DFT (PBE) gives ordered OsGe₀.₂₅Si₀.₇₅ (R3, No. 146) a calculated smallest direct gap of 0.533 eV. HSE06@PBE gives rutile SnO2 (P42/mnm) a calculated smallest direct gap of 2.466 eV. As measured, it has a band gap of 3.6 eV (300 K, optical). r2SCANh gives TiO₂ (titanium oxide) (P3₂21, No. 154) a calculated smallest direct gap of 4.885 eV. As measured, TiO2 (anatase, I41/amd) has a smallest direct gap of 3.5 eV. DFT (r2SCAN) predicts that ordered Hf₀.₅Zr₀.₅O₂ (Pc, No. 7) has a calculated smallest direct gap of 4.810 eV.